Calculated properties

CaMn<sub>2</sub>O<sub>4</sub> (Fddd) | WC | largest spin moment on one atom 3.549 μB; vs expt.: CaMn2O4 (orthorhombic, Pbcm): ordered moment = 3.6 μB (for Mn, 4.2 K)
MgO (Fm-3m), P substituting for O, 1 in 16 | SevenNet-0 (machine-learned potential) | substitution energy 8.2 eV
Y<sub>2</sub>ClF, freestanding sheet | DFT-PBEsol | work function 3.9 eV
ordered Mg<sub>0.75</sub>Zn<sub>0.25</sub>S (P4/mmm), (1 1 0) facet, thickness t = 7.6 Å | DFT (LDA) | ionization energy 5.4 eV
CoAg (P-6m2) | DFT-PBE | density of states within about 0.4 eV of the Fermi level 0.927 states/eV per atom | spin polarisation near the Fermi level -69.62 % | largest spin moment on one atom 1.719 μB
WMo₂ReS₈, niobium atom occupying a molybdenum lattice site (site 2 of 2) in a sheet, 25% Nb | GFN1-xTB (tight binding) | density of states within about 0.4 eV of the Fermi level 0.146 states/eV per atom
Ga<sub>2</sub>AlP<sub>2</sub>Sb, (11-20)-cut slab, thickness t ≈ 8 Å (ordered-cell indices) | RPBE | electron affinity 4.0 eV
rubidium tin trichloride (P2<sub>1</sub>/m) | DFT-PBEsol | formation energy -1.4 eV/atom
cobalt monoboride (Pnma), (0 1 0) facet, thickness t = 9.1 Å | DFT-PBEsol | calculated band gap 0.0 eV; vs expt.: bulk CoB (Pnma): band gap = 0 eV (a metal, no gap)
ScGa<sub>3</sub>Al<sub>2</sub>N<sub>6</sub> (Cm), neutral N vacancy (next to 2 Al and 2 Ga), periodic cell with 36 atoms | DFT-r2SCAN | mean outward shift of the defect site's first shell of neighbours -0.018 Å | largest shift of a host atom 0.176 Å
GeC3 (Imm2), (100) surface, 4.2 Å film | DFT-PBE | work function 4.9 eV
AlGa<sub>2</sub>N<sub>3</sub> (Imm2), (1 0 0) facet, thickness t = 9.5 Å | DFT-r2SCAN | mean distance to the nearest neighbour 1.867 Å | distance between the film's outermost nuclei 7.924 Å | shortest distance between two atoms 1.785 Å
HfSTe (P3m1) | DFT-r2SCAN | density of states within about 0.2 eV of the Fermi level 0.152 states/eV per atom | mean Fermi velocity 3.518 10⁵ m/s
antifluorite lithium sulfide, (1 1 0) facet, thickness t = 6.1 Å | DFT-r2SCAN | ionization energy 5.5 eV
zinc tin phosphide (P-4m2), Te replacing P, 1 out of 16 | DFT-PBEsol (remark: doubtful: it includes the strain energy of another functional's geometry) | substitution energy 0.7 eV
InGa<sub>2</sub>As<sub>2</sub>Sb (Cm), Ge replacing Ga, ε<sub>biaxial</sub> = -1%, strain plane (001) in the ordered-cell basis, doping level 1/10 | DFT-PBEsol (remark: doubtful) | substitution energy 0.9 eV
chalcopyrite magnesium silicon arsenide | PBE+D3 | calculated band gap 1.2 eV; vs expt.: band gap = 1.83 eV
fergusonite yttrium niobate | HSE06@PBE | calculated smallest direct gap 5.754 eV; vs expt.: optical gap = 4.3 eV (luminescence excitation spectrum)
Ag<sub>3</sub>In (Cmmm), Pt replacing Ag (site 2 of 2), biaxial ε<sub>∥</sub> = +0.5% on (110), doping level 1/24 | optB88-vdW | density of states within about 0.4 eV of the Fermi level 0.302 states/eV per atom
CoNiSi<sub>4</sub> (R-3m) | DFT-PBE | density of states within about 0.2 eV of the Fermi level 0.190 states/eV per atom
beta1-NiZn (P4/mmm) | r2SCAN+rVV10 | density of states within about 0.4 eV of the Fermi level 0.340 states/eV per atom
rock-salt strontium telluride (Fm-3m), (1 1 0) facet, thickness t = 14.0 Å | DFT-PBE | surface energy 0.6 J/m2
Mg3ZnO4 (P4/mmm) | DFT-PBE | calculated band gap 2.8 eV
ordered ZnS<sub>0.25</sub>Se<sub>0.75</sub> (R3m), (11-20) facet, thickness t = 9.8 Å | DFT-r2SCAN (remark: doubtful: it includes the strain energy of another functional's geometry) | surface energy 0.4 J/m2
InGaMgO4 (R3m), (11-20) surface, 5.1 Å film | DFT-PBE | surface energy 1.1 J/m2
In<sub>3</sub>SbBi<sub>2</sub> (P3m1) | SevenNet-l3i5 (machine-learned potential) | elastic constant C44 9.71 GPa
ordered Hf<sub>0.5</sub>Zr<sub>0.5</sub>Se<sub>2</sub> (C2/m), freestanding sheet, layer count 2 | HSE06@PBE | electron affinity 4.7 eV
MgInAlO<sub>4</sub> (R3m), (11-20) facet, thickness t = 6.6 Å | DFT-PBE | electron affinity 4.0 eV
W3GeSi5 (Imm2), (010) surface, 14.6 Å film | PET-MAD-S 1.6 (machine-learned potential) | surface energy 2.9 J/m2
tetragonal STO (I4/mcm), (1 0 0) facet, thickness t = 11.0 Å | DFT-PBE | ionization energy 6.3 eV; vs expt.: SrTiO3 (cubic perovskite, Pm-3m): ionisation energy = 7.5 eV ((001) face, photoelectron spectroscopy)
2H-LaBr2 (P63/mmc), sheet, 4 layers | r2SCAN+D3(BJ) | density of states within about 0.2 eV of the Fermi level 1.447 states/eV per atom
ordered W<sub>0.25</sub>Mo<sub>0.75</sub>S<sub>1.5</sub>Se<sub>0.5</sub> (P3m1), neutral Mo vacancy (site 2 of 3), periodic cell with 36 atoms | PBE+D3(BJ) | mean outward shift of the defect site's first shell of neighbours -0.009 Å | largest shift of a host atom 0.181 Å